| Formula | Space group | Case | Method | Remark | V/N [A^3/atom] | measured |
|---|---|---|---|---|---|---|
| Rb2PdH6 | Fm-3m | - | PET-MAD-S 1.6 (machine-learned potential) | - | 17 | - |
| PrPtPdIn | P6_3mc | - | PET-OMat-S (machine-learned potential) | - | 22 | - |
| MgHg2Zn2Te5 | R3m | R3m order with 21% unlike pairs | PET-OMat-S (machine-learned potential) | - | 33 | - |
| HfTiZr2O2 | P1 | under 1.5 GPa pressure | HSE03 | - | 15 | - |
| Cr3Co3C | Fd-3m | - | GGA-PBE | - | 10 | - |
| Ir4HgTl3 | P4/mmm | - | vdW-DF-cx | - | 18 | - |
| SrCu2O3 | Pmmn | -2% uniaxial strain along [001] | GGA-PBEsol | - | 13 | - |
| CaBr2 | Pnma | - | HSE | - | 35 | CaBr2 (Pnnm): volume 32.74 Å³/atom (diffraction) |
| PdSnTeSe3 | P2_1 | -2% [010] uniaxial strain | GGA-PBEsol | - | 25 | - |
| LiCoN | Pmn21 | +3% biaxial strain in the (010) plane | r²SCAN | - | 10 | - |
| Rb2MoOCl5 | I4mm | +1% biaxial strain in the (110) plane | SevenNet-l3i5 (machine-learned potential) | - | 30 | - |
| BaZnGe2O6 | R-3 | - | HSE | - | 14 | - |
| WGeO4 | Pnna | +2% biaxial strain in the (001) plane | r²SCAN | - | 14 | - |
| NbO | P-6m2 | - | OFR2 | - | 11 | NbO (Pm-3m): volume 12.44 Å³/atom (diffraction) |
| ZnIn2Se4 | P-42m | - | B3LYP | - | 29 | ZnIn2Se4 (I-4): volume 26.60 Å³/atom (diffraction) |
| Co2Pt | Cm | - | LDA | - | 12 | - |
| C14H10Br4FeS9 | P-1 | - | PET-OMat-S+D3(BJ) (machine-learned potential) | - | 16 | volume 16.32 Å³/atom (296 K, diffraction) |
| Hg2Zn3S2Se3 | Imm2 | - | r²SCAN | - | 24 | - |
| ScCoF6 | R-3 | - | r²SCAN | - | 13 | - |
| SiH4 | C2/c | - | LDA | doubtful: it relaxed to a cell whose proportions differ from the given one's by over 8% | 10 | - |
| boron subarsenide (B6As) | - | - | MS2 | - | 9 | - |
| Cd3HgTe4 | R3m | - | r²SCAN | - | 35 | - |
| Ag7Cd | Fmmm | - | r2SCAN+SOC | - | 18 | - |
| SO2 | Aea2 | under 1 GPa pressure | r2SCAN+D3(BJ) | - | 16 | SO2 (Aea2) at ambient pressure: volume 18.45 Å³/atom (143 K, diffraction) |
| Sn2Cd2SeTe3 | I4/mmm | - | GGA-PBEsol | - | 28 | - |
| BaSiO3 | R-3m | +0.75% biaxial strain in the (0001) plane | HSE | - | 12 | - |
| Mo6SnPb | P4/mmm | - | r²SCAN | - | 17 | - |
| C4Cl4S3 | P-1 | at 1 GPa | r2SCAN+D3(BJ) | - | 19 | C4Cl4S3 (P-1) at ambient pressure: volume 21.18 Å³/atom (180 K, diffraction) |
| Ti5Te4 | I4/m | (100)-plane biaxial strain: +0.8% | GGA-PBEsol | - | 21 | unstrained Ti5Te4 (I4/m): volume 21.65 Å³/atom (diffraction) |
| C15 TiCr2 | - | -2.4% [111] uniaxial strain | PET-OMAD-S (machine-learned potential) | - | 13 | unstrained TiCr2 (P63/mmc): volume 14.05 Å³/atom (diffraction) |
| InGaSSe | Pmn2_1 | (001)-plane biaxial strain: -1% | LDA | doubtful: it relaxed to a cell whose proportions differ from the given one's by over 8% | 22 | - |
| Ge4SnS4Te | R3m | - | GGA-PBEsol | - | 21 | - |